Calculated properties

We ran PET-OMat-S+D3(BJ) (machine-learned potential) on C<sub>2</sub>H<sub>2</sub>N<sub>4</sub>O<sub>12</sub> [P2<sub>1</sub>/c] (+2.4% biaxial strain in the (010) plane) and found that its mean atomic volume is 12.4 Å³ per atom. In the lab, unstrained C2H2N4O12 (P21/c) shows a volume of 11.43 Å³/atom (173 K, diffraction). When half-Heusler URhSb is calculated with r²SCAN, the mean atomic volume is 23.5 Å³ per atom. We ran rVV10 on C<sub>3</sub>H<sub>6</sub>N<sub>8</sub> [P-1] (at 2 GPa) and found that its mean atomic volume is 7.9 Å³ per atom. Experimentally, C3H6N8 (P-1) at ambient pressure has a volume of 8.57 Å³/atom (150 K, diffraction). When MgCd<sub>3</sub>SeTe<sub>3</sub> [Cm] is calculated with PBEsol, the mean atomic volume is 32.3 Å³ per atom. We ran PBEsol on BaHfSe3 [P63/mmc] and found that its mean atomic volume is 27.1 Å³ per atom. We ran r²SCAN on L12 titanium trialuminide [Pm-3m] (-3% uniaxial strain along [110]) and found that its mean atomic volume is 15.2 Å³ per atom. We ran PBEsol on Ga<sub>3</sub>B<sub>2</sub>As<sub>5</sub> [Imm2] and found that its mean atomic volume is 18.6 Å³ per atom. When CdIn<sub>2</sub>GeSb<sub>4</sub> [I-42m] is calculated with r²SCAN, the mean atomic volume is 33.4 Å³ per atom. When C<sub>7</sub>H<sub>5</sub>Br<sub>2</sub>NO<sub>2</sub> [P-1] (at 2 GPa) is calculated with r2SCAN+D3(BJ)-ATM, the mean atomic volume is 10.8 Å³ per atom. Experiment gives C7H5Br2NO2 (P-1) at ambient pressure a volume of 12.35 Å³/atom (293 K, diffraction). When ordered AgBr<sub>0.5</sub>I<sub>0.5</sub> [P4/mmm] is calculated with r2SCAN0, the mean atomic volume is 26.6 Å³ per atom. When NpO2F2 [R-3m] is calculated with BEEF-vdW, the mean atomic volume is 16.8 Å³ per atom. We ran PBEsol on Hf<sub>3</sub>FeNi<sub>2</sub> [P4/mmm] and found that its mean atomic volume is 15.2 Å³ per atom. When Nb<sub>3</sub>Ru<sub>4</sub>Ag [I4/mmm] is calculated with PBEsol, the mean atomic volume is 15.3 Å³ per atom. When ordered Hf<sub>0.25</sub>Ti<sub>0.75</sub>Se<sub>2</sub> [C2/m] (+0.75% biaxial strain in the (001) plane) is calculated with PBEsol, the mean atomic volume is 21.8 Å³ per atom. We ran r²SCAN on CoPd<sub>3</sub>Ni<sub>4</sub> [I4/mmm] and found that its mean atomic volume is 12.4 Å³ per atom. We ran SevenNet-l3i5 (machine-learned potential) on CeNiAl [P-62m] and found that its mean atomic volume is 18.5 Å³ per atom. When K3NiO2 [P42/mnm] (-3% biaxial strain in the (110) plane) is calculated with PET-OMat-S (machine-learned potential), the mean atomic volume is 21.0 Å³ per atom. In experiments on unstrained K3NiO2 (P41212), the volume is 21.34 Å³/atom (diffraction). When BeMgGe2P4 [I-4] is calculated with TM, the mean atomic volume is 19.3 Å³ per atom. We ran PBEsol on Sr<sub>2</sub>Ca<sub>2</sub>AsBiO [I4mm] (-3% biaxial strain in the (110) plane) and found that its mean atomic volume is 24.9 Å³ per atom. We ran HSE06 on Hf3Mn2Ag [P4/mmm] (at 10 GPa) and found that its mean atomic volume is 16.2 Å³ per atom. When Au9CuAg2 [Cmmm] (at 16 GPa) is calculated with PBEsol, the mean atomic volume is 15.3 Å³ per atom. We ran PBEsol on V<sub>6</sub>MoFe [P4/mmm] and found that its mean atomic volume is 12.8 Å³ per atom. When HgZn<sub>3</sub>S<sub>3</sub>Te [R3m] (+1.6% biaxial strain in the (0001) plane) is calculated with r²SCAN, the mean atomic volume is 23.5 Å³ per atom. When PbGe<sub>4</sub>S<sub>3</sub>Te<sub>2</sub> [I4mm] is calculated with SevenNet-0 (machine-learned potential), the mean atomic volume is 26.1 Å³ per atom. When CePtPO [P4/nmm] (at 4 GPa) is calculated with SCAN+rVV10, the mean atomic volume is 15.2 Å³ per atom. We ran vdW-DF2 on RuOCl<sub>2</sub> [Immm] (at 6 GPa) and found that its mean atomic volume is 17.6 Å³ per atom. We ran PET-OMAD-S (machine-learned potential) on Pd5Zn4Al [P4/mmm] and found that its mean atomic volume is 13.8 Å³ per atom. When Sr2SbTaO6 [Fm-3m] (at 6 GPa) is calculated with PET-OMAD-S (machine-learned potential), the mean atomic volume is 14.1 Å³ per atom. When Nb<sub>3</sub>ZnIn<sub>2</sub> [P4/mmm] (at 6 GPa) is calculated with PBEsol, the mean atomic volume is 17.1 Å³ per atom. When Cr<sub>6</sub>Al<sub>2</sub>GaB<sub>6</sub> [C2/m] (+1% biaxial strain in the (100) plane) is calculated with r²SCAN, the mean atomic volume is 9.5 Å³ per atom. When Pd<sub>3</sub>Pt<sub>3</sub>Ge<sub>8</sub> [Pm] (Pm order with 50% unlike pairs) is calculated with r²SCAN, the mean atomic volume is 17.5 Å³ per atom. When HgO [P3221] (+1% uniaxial strain along [11-20]) is calculated with rev-vdW-DF2, the mean atomic volume is 16.7 Å³ per atom. When unstrained HgO (Imm2) is measured, the volume is 16.13 Å³/atom (diffraction).